Simulation summary

compound, space group, system, measured, method, remark, result
CrAsSe, Pca21, -, -, PBEsol+DMFT, -, largest lasting moment of a d shell in the paramagnet 3.335 μB; largest instantaneous moment of a d shell 3.543 μB
ZrS3, P21/m, "Te_Zr defect, site fraction 1/8", "undoped ZrS3 (P21/m): band gap 2.0 eV (roughly, at an unstated temperature)", r2SCAN+D3(BJ)-ATM, -, theoretical widest gap near the Fermi level 1.391 eV; theoretical gap between filled and empty levels 1.391 eV
Li2RuBr6, R-3, -, -, rev-vdW-DF2, -, magnetic moment 0.22 μB per atom
CsNaCd2Sb2, C2/m, -, -, DFT-PBEsol, -, density of states within about 0.4 eV of the Fermi level 0.135 states/eV per atom
HfTiVSe6, Cm, -, -, HSE06+D3(BJ), doubtful: it includes the strain energy of another functional's geometry, formation energy -1.18 eV per atom
Nb6FeRh, Pm-3, "neutral Fe_Rh defect, 32-atom supercell, referenced to the pure elements", -, DFT (r2SCAN), -, formation energy 1.66 eV
inverse spinel MgIn2O4, Imma, "Cd_In defect (6-fold site), site fraction 1/8", -, DFT (r2SCAN), -, net spin moment of the cell 1 μB; largest spin moment on one atom 0.195 μB
VMnAl2, P4/mmm, "neutral Al_V defect, 32-site supercell", -, r2SCAN+rVV10, doubtful, density of states within about 0.4 eV of the Fermi level 0.492 states/eV per atom; spin polarisation near the Fermi level -22.66 %; net spin moment of the cell 24.44 μB; largest spin moment on one atom 3.094 μB
AgZn4, I4/mmm, -, -, PET-OMat-S (machine-learned potential), without LO-TO splitting, highest zone-center phonon 161 cm⁻¹
Co2PtNi8, C2/m, "(100) facet, 18.4 Å thick", -, hybrid DFT (HSE06), -, theoretical band gap 0.00 eV
ScPdAg, Cmcm, "neutral Ag vacancy, 36-atom cell, from the pure elements", -, r2SCAN+SOC, doubtful: it includes the strain energy of another functional's geometry, formation energy 0.87 eV
CaCu12, C2/m, "neutral Cu vacancy (site 3 of 3), 26-atom cell", -, SOGGA, -, density of states within about 0.4 eV of the Fermi level 0.327 states/eV per atom
MgNiIn, Pnma, -, -, DFT-PBEsol, -, lowest optical phonon at the zone centre (negative if imaginary) 36.86 cm⁻¹
ZnIn2VO6, P1, "neutral vanadium-on-indium antisite (site 1 of 2), 30-atom supercell, referenced to the pure elements", -, hybrid DFT (HSE06), -, formation energy -2.87 eV
V5W4, I4/mmm, "Mo_V defect (8-fold site), site fraction 1/15", -, DFT (r2SCAN), -, lattice constant a 9.205 Å; lattice constant c 3.079 Å; mean distance from the doped site to its 8 nearest neighbours 2.672 Å; change in volume per atom 0.724 %
MnSn4, Fmmm, "neutral Mn interstitial, 30-atom cell", -, hybrid DFT (HSE06), -, density of states within about 0.4 eV of the Fermi level 0.364 states/eV per atom; spin polarisation near the Fermi level -2.67 %; net spin moment of the cell 3.791 μB; largest spin moment on one atom 3.987 μB